First-principles data

PBEsol gives HfTe [Pnma] an average DOS within approximately ±0.4 eV of the Fermi level of 0.391 states/eV per atom and a highest zone-center phonon frequency of the computed cell of 180.7 cm^-1.

HSE06 predicts that TaZr3Ti2N6 [P-3m1] has an average DOS within approximately ±0.4 eV of the Fermi level of 0.331 states/eV per atom.

LDA gives Ta₃B₂S [#194] an average DOS within approximately ±0.4 eV of the Fermi level of 0.328 states/eV per atom.

r2SCAN+D3(BJ) predicts that 1T-TiSe₂ has an average DOS within approximately ±0.4 eV of the Fermi level of 0.298 states/eV per atom and a highest zone-center phonon frequency of the computed cell of 306.3 cm^-1.

r2SCAN+SOC gives GaAuZr [#187] an average DOS within approximately ±0.4 eV of the Fermi level of 0.298 states/eV per atom.

r2SCAN gives CuCo₃NiTa [#160] an average DOS within approximately ±0.4 eV of the Fermi level of 0.831 states/eV per atom, a spin polarisation near the Fermi level of -43.56 %, a highest zone-center phonon frequency of the computed cell of 423.3 cm^-1, a largest local spin magnetic moment μ_spin of 1.635 Bohr magnetons and an E_mix (ref. TaNiCu₄ and TaNiCo₄, both F4̄3m) of 28.70 meV/atom.

HSEsol gives La₃PSe₂ [#12] an average DOS within approximately ±0.4 eV of the Fermi level of 0.365 states/eV per atom.

r2SCAN+D3(BJ) predicts that ordered Ta₀.₇₅Nb₀.₂₅Te₂ [#166] has an average DOS within approximately ±0.4 eV of the Fermi level of 0.558 states/eV per atom.

HSEsol+SOC gives Sn₃InLu₂O₆ [#12] (-3% biaxial strain in the (010) plane, other dimensions held) an average DOS within approximately ±0.4 eV of the Fermi level of 0.108 states/eV per atom, an E_strained − E_unstrained of 29.90 meV/atom and a direction-averaged in-plane stress σip (positive for tension) of -10.88 GPa.

r2SCAN predicts that Zn₅Pd [#10] has an average DOS within approximately ±0.4 eV of the Fermi level of 0.232 states/eV per atom.

r2SCAN+SOC gives Ga₄Au₄Sc₂YLa [#12] an average DOS within approximately ±0.4 eV of the Fermi level of 0.428 states/eV per atom.

rev-vdW-DF2+SOC predicts that MnS2 [R-3m] has an average DOS within approximately ±0.4 eV of the Fermi level of 0.407 states/eV per atom, a largest local spin magnetic moment μ_spin of 2.854 Bohr magnetons and a highest atom-resolved orbital moment mL in absolute value of 0.002 Bohr magnetons. When MnS2 (pyrite, Pa-3) is measured, the ordered moment is 5 μB (for Mn).

r2SCAN gives W₃Te₄ [#176] (+1.5% uniaxial strain along [1-100]) an average DOS within approximately ±0.4 eV of the Fermi level of 0.567 states/eV per atom, an E_strained − E_unstrained of 0.992 meV/atom and a uniaxial stress (+ tensile, − compressive) of 0.882 GPa.

WC gives GaLaCaSi [#38] an average DOS within approximately ±0.4 eV of the Fermi level of 0.554 states/eV per atom.

PBEsol predicts that Pt₉NiMn₂ [#164] has an average DOS within approximately ±0.4 eV of the Fermi level of 1.093 states/eV per atom, a spin polarisation near the Fermi level of 1.77 %, a Hill-averaged shear modulus GH of 103.0 GPa, an isotropic Young's modulus in the Voigt–Reuss–Hill (VRH) scheme of 272.1 GPa, a highest zone-center phonon frequency of the computed cell of 215.9 cm^-1 and a largest local spin magnetic moment μ_spin of 3.726 Bohr magnetons.

LDA predicts that RuLaSi [#129] has an average DOS within approximately ±0.4 eV of the Fermi level of 0.688 states/eV per atom.

LAK gives W2ReS5Te [Cm] an average DOS within approximately ±0.4 eV of the Fermi level of 0.297 states/eV per atom.

PBEsol gives AlRhIrSc [#119] an average DOS within approximately ±0.4 eV of the Fermi level of 0.219 states/eV per atom and a highest zone-center phonon frequency of the computed cell of 347.9 cm^-1.

r2SCAN predicts that AlY₃N [#221] has an average DOS within approximately ±0.4 eV of the Fermi level of 0.379 states/eV per atom and a highest zone-center phonon frequency of the computed cell of 433.3 cm^-1.

HSE06 predicts that Sn₈IrZn₃ [#221] has an average DOS within approximately ±0.4 eV of the Fermi level of 0.461 states/eV per atom.

SCAN+rVV10 predicts that Ti₃TaSi₈ [#21] has an average DOS within approximately ±0.4 eV of the Fermi level of 0.262 states/eV per atom and an E_mix (ref. TiSi₂ and TaSi₂, both Fddd) of -17.41 meV/atom.

r2SCAN gives Sn₅AlFe₄Mn₂ [#71] an average DOS within approximately ±0.4 eV of the Fermi level of 0.506 states/eV per atom, a spin polarisation near the Fermi level of -21.68 %, a highest zone-center phonon frequency of the computed cell of 317.0 cm^-1, a largest local spin magnetic moment μ_spin of 3.165 Bohr magnetons and an E_mix (ref. MnFe₂Sn₃ and MnFe₂Al₃, both Cmmm) of 7.119 meV/atom.

optPBE-vdW predicts that Ir₂Ti₂La [#69] has an average DOS within approximately ±0.4 eV of the Fermi level of 0.925 states/eV per atom.

WC predicts that In₃Sc₆CdMg₂ [#12] (+2.4% biaxial strain in the (100) plane) has an average DOS within approximately ±0.4 eV of the Fermi level of 0.918 states/eV per atom.

LDA gives WV₂ [#12] an average DOS within approximately ±0.4 eV of the Fermi level of 1.127 states/eV per atom.

r2SCAN predicts that η-Mn₃N₂ [#139] (-2.4% uniaxial strain along [001], other dimensions held) has an average DOS within approximately ±0.4 eV of the Fermi level of 0.316 states/eV per atom, a highest zone-center phonon frequency of the computed cell of 696.5 cm^-1 and a largest local spin magnetic moment μ_spin of 3.474 Bohr magnetons. Experiment gives unstrained Mn3N2 (I4/mmm) an ordered moment of 3.4 μB (for Mn, 11 K, neutron powder diffraction).

HSE12s gives Ta₆Zr₃BC₂ [#12] an average DOS within approximately ±0.4 eV of the Fermi level of 0.424 states/eV per atom and an E_mix (ref. ZrTa₂C and ZrTa₂B, both Cmmm) of -12.23 meV/atom.

PBEsol predicts that ZnLa₂Ca [#123] has an average DOS within approximately ±0.4 eV of the Fermi level of 1.233 states/eV per atom.

HSE06 predicts that Zr₃Hf₃C [#1] has an average DOS within approximately ±0.4 eV of the Fermi level of 0.553 states/eV per atom and an E_mix (ref. Hf₆C and Zr₆C, both P3̄1m) of 0.251 meV/atom.

rev-vdW-DF2 predicts that PtAl [#51] (on the lattice of CoPt) has an average DOS within approximately ±0.4 eV of the Fermi level of 0.271 states/eV per atom.

r2SCAN predicts that HfZr3Ge4 [Cm] has an average DOS within approximately ±0.4 eV of the Fermi level of 0.359 states/eV per atom, a highest zone-center phonon frequency of the computed cell of 260.1 cm^-1 and an E_mix (ref. ZrGe and HfGe, both Cmcm) of 0.732 meV/atom.

MVS predicts that BiSn₆Au₃Sb₂ [#12] (+0.75% uniaxial strain along [001]) has an average DOS within approximately ±0.4 eV of the Fermi level of 0.412 states/eV per atom.